| Crystal | Symmetry | Case | Functional | Remark | Highest phonon wavenumber at q = 0 (without LO–TO splitting) [1/cm] | measured |
|---|---|---|---|---|---|---|
| CuO | #131 | - | DFT-LDA | without LO-TO splitting | 569 | CuO (monoclinic (tenorite), C2/c): highest zone-centre phonon = 625 cm⁻¹ (powder, 300 K, Raman spectroscopy) |
| ScBN2 | #156 | - | DFT (PBE) | without LO-TO splitting | 1062 | - |
| InGa3As2Sb2 | Pm | - | SevenNet-0 (machine-learned potential) | without LO-TO splitting | 198 | - |
| Ba2ZrTiO6 | P4mm | +1.5% biaxial strain in the (001) plane | DFT (PBEsol) | without LO-TO splitting | 710 | - |
| open-framework Si (Si24) | Cmcm | - | Tersoff (force field) | without LO-TO splitting | 558 | Si (diamond, Fd-3m): highest zone-centre phonon = 521 cm⁻¹ (Raman scattering) |
| BAlN2 | #156 | - | DFT-LDA | without LO-TO splitting | 1035 | - |
| ordered Mg0.5Zn0.5O | #156 | under uniaxial strain of -3% in the [0001] direction, other dimensions fixed | SevenNet-l3i5 (machine-learned potential) | without LO-TO splitting | 536 | - |
| ordered GaTe0.25Se0.25S0.5 | #156 | ε_biax = -1% in the (0001) plane | PBE+D3(BJ) | without LO-TO splitting | 335 | - |
| Li2InSn | #225 | lattice fixed to that of Li2InPb | SevenNet-l3i5 (machine-learned potential) | without LO-TO splitting | 218 | - |
| scheelite ThGeO4 | - | ε_biax = +0.75% in the (001) plane | r2SCAN meta-GGA | without LO-TO splitting | 766 | - |
| ordered AlSe0.5S0.5 | #187 | ε_biax = +1.6% in the (0001) plane | PET-OMat-S+D3(BJ) (machine-learned potential) | without LO-TO splitting | 463 | - |
| HfWVC3 | #164 | - | MACE-MPA-0 (machine-learned potential) | without LO-TO splitting | 641 | - |
| YIn2GaN4 | #25 | - | PET-OMat-S (machine-learned potential) | without LO-TO splitting | 580 | - |
| CdMg3SSe3 | R3m | - | DFT-LDA | without LO-TO splitting | 326 | - |
| MgSiNSb | #156 | under uniaxial strain of +2% in the [0001] direction, other dimensions fixed | DFT (PBEsol) | without LO-TO splitting | 849 | - |
| ordered Mg0.5Cd0.5Cl2 | - | nanosheet | PET-OMAD-S (machine-learned potential) | without LO-TO splitting | 317 | - |